DFT results

When NiCoAu2Ca2P4 (space group C222, orthorhombic) is calculated with DFT (PBEsol) (remark: doubtful: the cell isn't fully relaxed), the net moment is 0.00 μB/atom. We ran PET-MAD-S 1.6 (machine-learned potential) on Cd5S2Se2Te (space group R3m, rhombohedral) and found that its elastic constant C44 is 13.89 GPa, its Poisson's ratio (Hill average) is 0.355, its longitudinal speed of sound in a polycrystal is 3.646 km/s, its transverse speed of sound in a polycrystal is 1.730 km/s and its elastic Debye temperature is 189.7 K. When RhNaTe2 (space group R-3m, rhombohedral) is calculated with DFT (r2SCAN), the hole mass (harmonic mean over directions) is 0.623 m_e. When In4GaPAs4 (space group Imm2) is calculated with hybrid DFT (HSE06), the computed band gap is 0.60 eV. We ran hybrid DFT (HSE06) on Al2Ga2AsSb3 (space group P3m1, trigonal) (-2% biaxial strain in the (11-20) plane) and found that its volume is 26.9 Å³/atom. We ran DFT (r2SCAN) on LuAl (space group Pm-3m) (+0.8% uniaxial strain along [001]) and found that its density of states within about 0.2 eV of the Fermi level is 0.369 states/eV per atom, its mean Fermi velocity is 6.917 10⁵ m/s, its energy relative to the unstrained cell is 0.197 meV/atom and its uniaxial stress, positive in tension is 0.316 GPa. When AlPd2V (space group Fm-3m, cubic) is calculated with DFT (r2SCAN) (remark: not the ground state), the density is 8.241 g/cm³, the mean distance to the nearest neighbour is 2.670 Å, the lattice constant a is 6.165 Å and the mean distance from the Pd site to its 8 nearest neighbours is 2.670 Å. When W2SiGe (space group P2/m, monoclinic) is calculated with vdW-DF2, the volume is 16.8 Å³/atom. When r-BN (space group R3m, rhombohedral) (+2% uniaxial strain along [11-20]) is calculated with DFT-LDA, the energy relative to the unstrained cell is 8.992 meV/atom and the uniaxial stress, positive in tension is 16.64 GPa. We ran DFT-LDA on Pt10RhIr (space group C2/m, monoclinic) and found that its energy of formation is 0.02 eV/atom. When Nb2Li2Se3S (space group P3m1, trigonal) is calculated with MACE-MPA-0 (machine-learned potential), the lowest optical phonon at the zone centre (negative if imaginary) is 42.78 cm⁻¹. When CdNi4Yb (space group F-43m, cubic) (-3% biaxial strain in the (111) plane) is calculated with OFR2, the volume is 12.9 Å³/atom. We ran RS-DDH on CaLi2Na2P2 (space group R-3m, rhombohedral) (-1.6% uniaxial strain along [1-100]) and found that its computed smallest direct gap is 2.141 eV. When Bi2Li5K (space group P3m1, trigonal) is calculated with hybrid DFT (HSE06), the energy of formation is -0.57 eV/atom. When Ba2TiMnSe6 (space group P-3m1) (+1.5% biaxial strain in the (0001) plane) is calculated with hybrid DFT (HSE06) (remark: not the ground state), the density of states within about 0.2 eV of the Fermi level is 0.100 states/eV per atom, the spin polarisation near the Fermi level is 88.07 %, the largest spin moment on one atom is 3.702 μB, the energy relative to the unstrained cell is 2.895 meV/atom and the mean in-plane stress, positive in tension is 1.214 GPa. We ran DFT (PBEsol) on AgCsS (space group P-6m2, hexagonal) and found that its lowest optical phonon at the zone centre (negative if imaginary) is 66.65 cm⁻¹. We ran EAM (force field) on MoTa2 (space group P4/nmm, tetragonal) and found that its volume is 17.1 Å³/atom. We ran GAM on tetragonal CdCu2GeSe4 (-3.6% biaxial strain in the (001) plane) and found that its lowest optical phonon at the zone centre (negative if imaginary) is 46.90 cm⁻¹. When InTlSeI6 (space group I-4, tetragonal) is calculated with DFT (r2SCAN), the mean electron mass is 0.58 m_e. When RhLiSSe (space group R3m, rhombohedral) is calculated with PET-MAD-S 1.6 (machine-learned potential) (remark: doubtful: the cell is unstable against strain in DFT), the elastic constant C11 is 135.4 GPa, the elastic constant C12 is 57.19 GPa, the elastic constant C13 is 32.15 GPa, the elastic constant C33 is 90.13 GPa and the elastic constant C44 is -16.45 GPa. We ran DFT-LDA on NiVAs (space group P-62m, hexagonal) (remark: doubtful: the average over energy may be far from the value at the Fermi level itself, and can even change the other way) and found that its density of states within about 0.2 eV of the Fermi level is 1.050 states/eV per atom. When Al2Nb3ZrC2 (space group P3m1, trigonal) is calculated with hybrid DFT (HSE06), the computed band gap is 0.00 eV. We ran hybrid DFT (HSE06) on GaAl2BP4 (space group Pmm2) (at 4.5 GPa) and found that its volume is 17.2 Å³/atom. We ran optB88-vdW on CaCl4 (space group P-1, triclinic) and found that its volume is 25.7 Å³/atom. We ran DFT (PBEsol) on MgCd3Zn3Te7 (space group R3m) and found that its elastic constant C13 is 28.57 GPa, its elastic constant C33 is 77.77 GPa, its elastic constant C44 is 14.08 GPa, its Poisson's ratio (Hill average) is 0.330, its longitudinal speed of sound in a polycrystal is 3.447 km/s and its transverse speed of sound in a polycrystal is 1.736 km/s. When AlLu2Si2 (space group Immm, orthorhombic) (on the lattice of Hf2AlSi2) is calculated with DFT (PBEsol), the computed band gap is 0.00 eV. We ran DFT-LDA on SnCdCu2S2Te2 (space group Fmm2, orthorhombic) (at 2 GPa) and found that its density of states within about 0.2 eV of the Fermi level is 0.079 states/eV per atom. We ran PET-OMat-S (machine-learned potential) on ZnSiO3 (space group C2/m, monoclinic) and found that its bulk modulus is 166 GPa. In the lab, ZnSiO3 (ilmenite) shows a bulk modulus of 216 GPa (K' assumed 4, static compression XRD). When beta-SrCN2 (space group R-3m, rhombohedral) is calculated with DFT (r2SCAN), the lattice constant a is 3.974 Å, the lattice constant c is 15.13 Å, the density is 3.073 g/cm³ and the mean distance to the nearest neighbour is 1.582 Å. Experiment gives SrCN2 (R-3m) a = 3.973, c = 15.028 Å (293 K, diffraction). When Sr2CAs2ClBr (space group Cm) is calculated with hybrid DFT (HSE06), the volume is 29.9 Å³/atom. When MgNaRbO2 (space group C2/c, monoclinic) is calculated with MACE-MPA-0 (machine-learned potential), the bulk modulus is 50 GPa. We ran DFT (r2SCAN) on GaCaAsO (space group P6_3mc, hexagonal) and found that its static permittivity is 13.1.